Computed values

Task: estimate the GW (G0W0 from PBE) result for cubic tungstia ((110)-plane biaxial strain: +1.5%, cell clamped out of plane).
Answer: theoretical band gap 0.8 eV
Experimentally, unstrained WO3 (phase not stated) has a band gap of 2.8 eV (indirect, approximate).

Task: estimate the revPBE result for WO2 (space group P21/c).
Answer: density of states within about 0.4 eV of the Fermi level 0.230 states/eV per atom

Task: estimate the r²SCANh result for Cl₄CoLi₂ (space group Cmmm, No. 65) ([010] axis strained by +1.5%, remaining dimensions unchanged).
Answer: net magnetic moment 0.4 μB per atom
Experiment gives unstrained Cl4CoLi2 (Cmmm) a saturation moment per atom of 0.34 μB (powder, in a saturating field, 2.5 K, SQUID magnetisation at 70 kOe).

Task: estimate the PBEsol result for RuW₇ (space group Im3̄m, No. 229) (uniaxial strain ∥ [111]: -1.6%).
Answer: volume 15 Å³ per atom